Simulation summary

- rhombohedral ordered Ga0.5Al0.5As0.25Sb0.75 (space group R3m), -2.25% strain applied along the [0001] axis: mBJ calculated min. direct gap 0.953 eV
- Zr5Al2C3 (space group R-3m), +1.6% biaxial strain in the (11-20) plane: AM05 density of states within about 0.2 eV of the Fermi energy 0.311 states/eV per atom
- B20 CoSi (space group P213): GGA-PBE bulk elastic modulus 214 GPa; vs measured: bulk modulus 207 GPa
- monoclinic Al5Ga3N3As5 (space group Cm), under biaxial strain of +1.5% in the (100) plane, other dimensions fixed: GGA-PBEsol strain energy per atom 4.625 meV atom⁻¹, mean in-plane normal stress in the tension-positive convention 2.642 GPa
- orthorhombic AlB3N4 (space group Pmm2), 1 GPa: PBE+D3(BJ) a-axis length 2.634 Å, b 6.466 Å, unit-cell edge length c 4.702 Å, ρ 2.394 g/cm3, nearest-neighbor distance averaged over all atoms 1.497 Å, minimum distance from B to its nearest neighbors 1.364 Å
- trigonal lanthanum scandium oxide (space group P3m1): PW91 lowest zone-center optical phonon frequency (negative if imaginary) 125.2 1/cm, mean high-frequency relative permittivity 4.954, direction-averaged n(0) 2.226, ne − no -0.052; vs measured: LaScO3 (Pnma): refractive index 2.11 (film, ellipsometry at 400 nm)
- monoclinic Ga3P2As (space group Cm), ordered variant in Imm2: GGA-PBE atomic volume 22 Å3/atom
- rhombohedral ordered In0.5Al0.5N (space group R-3m): GGA-PBEsol calculated Eg 1.9 eV; vs measured: In0.5Al0.5N (alloy, wurtzite, P63mc): optical gap 2.56 eV (film, sputtered on sapphire, degenerate n-type 10^20-10^21 cm-3, Burstein-Moss shifted)
- Li2SrMgP2O8 (space group P-3): GGA-PBE modulus of rigidity (Hill average) 52.81 GPa, Hill-averaged Young's modulus 132.3 GPa, C11 167.3 GPa, C12 60.74 GPa, C13 51.60 GPa
- Ni4SiGe (space group P-6m2): optB86b-vdW (remark: doubtful: it includes the strain energy of another functional's geometry) ΔHf -0.4 eV per atom
- orthorhombic InPdAu2 (space group Pmmm): PET-OMat-S (machine-learned potential) (remark: without LO-TO splitting) highest Γ-point phonon frequency 147 1/cm
- monoclinic CrMoSi2 (space group P21), -1.6% equibiaxial strain in (100): GGA-PBEsol atomic volume 13 Å3/atom
- monoclinic CoFe7 (space group P2/m), -3% strain applied along the [010] axis: GGA-PBEsol magnetization M 2.2 Bohr magnetons per atom
- B2 ZnAu, +2% equibiaxial strain in (001): PET-MAD-S 1.6 (machine-learned potential) atomic volume 16 Å3/atom; vs measured: unstrained ZnAu (Pm-3m): volume 16.23 Å³/atom (diffraction)
- cubic CsPbBr3 (space group Pm-3m): r²SCAN bulk elastic modulus 21 GPa; vs measured: CsPbBr3 (orange 3D perovskite, Pnma): bulk modulus 15 GPa (single crystal, high-pressure single-crystal XRD)
- trigonal ordered Mg0.25Zn0.75Se0.5Te0.5 (space group P3m1), +1.6% equibiaxial strain in (0001): AM05 direction-averaged hole mass mh (harmonic mean) 0.338 m0, strain energy per atom 3.859 meV atom⁻¹, mean in-plane normal stress in the tension-positive convention 1.382 GPa